DFT results

* Ge2N2O (space group Cmc21), +1% isotropic strain within the (001) plane: PET-MAD-S 1.6 (machine-learned potential) average volume per atom 14.0 A^3/atom; vs experiment: unstrained Ge2N2O (Cmc21): volume = 13.68 Å³/atom (diffraction)
* SrAl2TiO6 (space group R32): DFT-LDA (remark: doubtful) electron effective mass m* 1.50 m0
* ordered Ge0.5Si2.5N4 (space group Pm): AM05 (remark: doubtful: it includes the strain energy of another functional's geometry) formation energy from the elements -1.06 eV/atom
* Au2PbS3 (space group Cc), constrained to the Au2SnS3 lattice: SCAN computed Eg 0.46 eV
* Ba2SrO3 (space group P-3m1), 1 GPa: DFT (PBEsol) average volume per atom 19.3 A^3/atom
* W2Ta2Ge3Si5 (space group Pm): DFT-LDA (remark: doubtful: it includes the strain energy of another functional's geometry) formation energy from the elements -0.32 eV/atom
* CaCdZn2O4 (space group Amm2): vdW-DF-C09 electron effective mass m* 0.21 m0
* LiZr2S4 (space group C2/m), -3.6% isotropic strain within the (100) plane: DFT (PBE) DOS within ~0.2 eV of EF 0.281 states/eV per atom, strain energy per atom 28.05 meV atom⁻¹, average of the two in-plane principal stresses (tension taken as positive) -6.420 GPa
* HfWC2 (space group Fd-3m): PET-OMAD-S (machine-learned potential) formation energy from the elements -0.51 eV/atom
* PtPd5Si3 (space group Amm2), under uniaxial strain of +1.5% in the [001] direction: SevenNet-0 (machine-learned potential) strain energy per atom 0.667 meV atom⁻¹, longitudinal stress in uniaxial tension (+) or compression (−) 0.975 GPa
* ordered GaP0.75Sb0.25 (space group Amm2): DFT (r2SCAN) average volume per atom 22.2 A^3/atom
* PZT 50/50 (space group I4mm): PET-MAD-S 1.6 (machine-learned potential) average volume per atom 13.6 A^3/atom
* AlBN2 (space group P-4m2), -3.6% isotropic strain within the (001) plane: DFT-LDA (remark: doubtful) hole eff. mass (directional harmonic avg.) 0.849 m0
* ordered AlSb0.25As0.75 (space group P-43m), +0.75% isotropic strain within the (001) plane: HSE06@PBE computed Eg 1.28 eV
* fluorite-type platinum dialuminide, -1% isotropic strain within the (001) plane: MEAM (force field) softest optical mode frequency at q = 0 (negative if unstable) -36.62 cm^-1
* In4P2AsSb (space group Cm): DFT (PBE) formation energy from the elements -0.18 eV/atom